First-principles data

At the DFT (PBEsol) level, Cr₃WTi₂C₆ (C2/m) shows an enthalpy of formation of -0.3 eV atom⁻¹. Experiment gives unstrained Si3N4 (γ, spinel, Fd-3m) a band gap of 5.05 eV (direct). According to r²SCAN+rVV10, β-trisilicon tetranitride (-1.6% strain applied along the [0001] axis) has a computed minimum direct band gap of 5.392 eV. At the DFT (PBEsol) level, zircon-type ytterbium orthoarsenate (+1.5% strain applied along the [001] axis) (remark: 4f levels left out) shows a strain energy of 2.296 meV atom⁻¹ and a uniaxial tensile stress (negative in compression) of 4.006 GPa. In experiments on Ag2HgGeS4 (Pmn21), a = 8.025, b = 6.868, c = 6.596 Å (on the paper's own axes). In experiments on Ag2HgGeS4 (orthorhombic), the density is 5.629 g/cm³ (calculated from X-ray cell). According to r2SCAN meta-GGA, wurtzite-stannite Ag₂HgGeS₄ has a mass per unit volume of 5.541 g/cc, a nearest-neighbor distance averaged over all atoms of 2.341 angstrom, a lattice parameter a of 7.814 angstrom, a length of lattice vector b of 7.084 angstrom, a lattice parameter c of 6.683 angstrom and a mean bond length between the S site and its 4 nearest neighbours of 2.478 angstrom. At the r2SCAN meta-GGA level, silver thioaluminate (AgAlS₂) (P3m1) (+3% shear deformation between [11̄00] and [0001]) shows an electron effective mass m* of 0.22 m_0. At the MACE-MPA-0 (machine-learned potential) level, cubic SrNbO₃ (+2% equibiaxial strain in (001)) shows a strain energy of 11.76 meV atom⁻¹ and a mean in-plane stress σ_∥ (positive = tensile) of 6.650 GPa. At the PET-MAD-S 1.6 (machine-learned potential) level, HfTi₃Sn₂ (P3m1) shows an aggregate shear-wave velocity V_S of 2.652 km/s and a Debye characteristic temperature from elastic data of 330.1 K. According to r²SCAN-L, TaW4MoC6 (P3m1) (remark: doubtful: it includes the strain energy of another functional's geometry) has an enthalpy of formation of 0.3 eV atom⁻¹. When unstrained IrMn (P4/mmm) is measured, the volume is 13.53 Å³/atom (diffraction). According to DFT-LDA, IrMn (P4/mmm) (+0.5% equibiaxial strain in (001)) has a V/N of 12 Å³/atom. According to HSE06 hybrid DFT, ZnBiAlSeTe₃ (P1) has a computed minimum direct band gap of 1.453 eV. According to r2SCAN meta-GGA, Ti₂Pt₃Ni₃ (Pmmm) (-0.5% strain applied along the [010] axis) (remark: doubtful: the average over energy may be far from the value at the Fermi level itself, and can even change the other way) has an electronic density of states near the Fermi level (within about 0.2 eV) of 0.298 states/eV per atom. At the HSE06 hybrid DFT level, Ti₂Nb₂CrN₅ (R3m) shows a computed band-gap energy of 0.0 eV.